α-quartz SiO2 [P3221] | DFT (LDA) | volume: 12.3 Å³ per atom [measured: volume 12.58 Å³/atom (298 K, diffraction)]
CSi7 [P3m1] | GFN1-xTB (tight binding) | density of states within about 0.2 eV of the Fermi level: 0.045 states/eV per atom
Ti2S2Te [I41md] | DFT-PBE | volume: 22.8 Å³ per atom
Ba2SrTi3O9 [Pm], -2.4% biaxial strain in the (001) plane | DFT-PBEsol | volume: 12.3 Å³ per atom